First-principles data

* Al₄ZrGeO₁₀ in Amm2, #38: DFT-r2SCAN enthalpy of formation -3.1 eV atom⁻¹
* K3ScF6 in I4/m: PET-MAD-S 1.6+D3(BJ) (machine-learned potential) enthalpy of formation -3.6 eV atom⁻¹
* Y₆TaO₁₂ in R3̄, #148: MACE-MPA-0 (machine-learned potential) enthalpy of formation -3.6 eV atom⁻¹
* LiGeBiSe3 in P3m1, P3m1 order with 50% unlike pairs: r²SCAN+rVV10+SOC (remark: doubtful: it includes the strain energy of another functional's geometry) enthalpy of formation -0.5 eV atom⁻¹
* RuAl₂ in Fm3̄m, #225: DFT-r2SCAN enthalpy of formation -0.4 eV atom⁻¹
* Sc2CuAgTe4 in Ima2: DFT-r2SCAN enthalpy of formation -0.9 eV atom⁻¹
* ZnHg₂SSe₂ in P3m1, #156: DFT-r2SCAN (remark: doubtful) enthalpy of formation -0.2 eV atom⁻¹
* Ag₉Al₅Ga in R3, #146: DFT-PBEsol enthalpy of formation 0.0 eV atom⁻¹
* Ru₂RhAl in P4/mmm, #123: DFT-HSE06 (remark: doubtful: it includes the strain energy of another functional's geometry) enthalpy of formation -0.2 eV atom⁻¹
* Ti₂BiAs in R3̄m, #166: SCAN+rVV10 enthalpy of formation -0.6 eV atom⁻¹
* Co2AgRu4 in Imm2: SevenNet-0 (machine-learned potential) (remark: doubtful: it relaxed to a cell whose proportions differ from the given one's by over 8%) enthalpy of formation 0.3 eV atom⁻¹
* ordered Sr₂Sn₀.₅Ge₀.₅O₄ in Cmmm, #65: DFT (LDA) (remark: doubtful: it includes the strain energy of another functional's geometry) enthalpy of formation -2.8 eV atom⁻¹
* Fe3Ni in P2/m: BEEF-vdW enthalpy of formation 0.0 eV atom⁻¹
* BaSn in R3̄m, #166: DFT (LDA) (remark: doubtful: it includes the strain energy of another functional's geometry) enthalpy of formation -0.3 eV atom⁻¹
* Ba5Hf4S13 in I4/mmm: MACE-MPA-0 (machine-learned potential) enthalpy of formation -1.9 eV atom⁻¹
* Fe₂PtPd₃Ni₂ in Pmmm, #47: PET-OMat-S (machine-learned potential) enthalpy of formation -0.1 eV atom⁻¹
* TiNiPtAl in F4̄3m, #216: r²SCAN+rVV10 enthalpy of formation -0.8 eV atom⁻¹
* CaAuBi in P6₃/mmc, #194: DFT-HSE06 enthalpy of formation -0.7 eV atom⁻¹
* V₂Al₅Fe in P4̄m2, #115: DFT-PBEsol (remark: not the ground state) enthalpy of formation -0.2 eV atom⁻¹
* TaMn2Ga in P4/mmm: DFT-HSE06 (remark: doubtful: it includes the strain energy of another functional's geometry) enthalpy of formation 0.2 eV atom⁻¹
* Ge2ZrF8 in C2/m: optB88-vdW (remark: doubtful: it includes the strain energy of another functional's geometry) enthalpy of formation -3.0 eV atom⁻¹
* La₃Cd₂Sn₄ in C2/m, #12: r²SCAN+rVV10 enthalpy of formation -0.7 eV atom⁻¹
* Zn₉Ni₂Au in P4/mmm, #123: MACE-MPA-0 (machine-learned potential) enthalpy of formation -0.1 eV atom⁻¹
* Zn₂WO₄ in C2/c, #15: N12 (remark: doubtful: it includes the strain energy of another functional's geometry) enthalpy of formation -1.6 eV atom⁻¹
* K3TeO4F in P-43m: DFT-r2SCAN enthalpy of formation -1.9 eV atom⁻¹
* RbCoF₃ in P4/mmm, #123: SCAN (remark: doubtful: it includes the strain energy of another functional's geometry) enthalpy of formation -2.6 eV atom⁻¹
* LiMgSeH in R3̄m, #166: DFT-PBEsol enthalpy of formation -0.7 eV atom⁻¹
* ordered Ga₀.₂Sc₀.₈N in R3̄m, #166: r²SCAN+rVV10 (remark: doubtful: it includes the strain energy of another functional's geometry) enthalpy of formation -1.9 eV atom⁻¹
* SiS₂ in P6₃/mmc, #194: DFT (LDA) enthalpy of formation -0.4 eV atom⁻¹; vs experiment: SiS2 (Ibam): formation enthalpy = -250 kJ/mol (298 K, thermochemical tables)
* Cu₃AgHf₂S₄Se₂ in P1, #1: DFT-PBEsol enthalpy of formation -0.7 eV atom⁻¹
* Ti₂CSb in P6₃/mmc, #194: DFT-r2SCAN enthalpy of formation -0.8 eV atom⁻¹
* ordered InSe₀.₅S₀.₅ in P2₁/m, #11: r²SCAN+D3(BJ) enthalpy of formation -0.7 eV atom⁻¹